{"formula": "Ga3As2Sb", "sg": "Cm, monoclinic", "xc": "r2SCAN", "mean distance from the Ga site to its 4 nearest neighbours [Å]": 2.524}
{"formula": "bcc Fe", "sg": "Im-3m, cubic", "case": "at 2 GPa", "xc": "MACE-MPA-0 (machine-learned potential)", "volume [Å³/atom]": 12, "expt.": "Fe (Im-3m) at ambient pressure: volume = 11.70 Å³/atom (8 K, diffraction)"}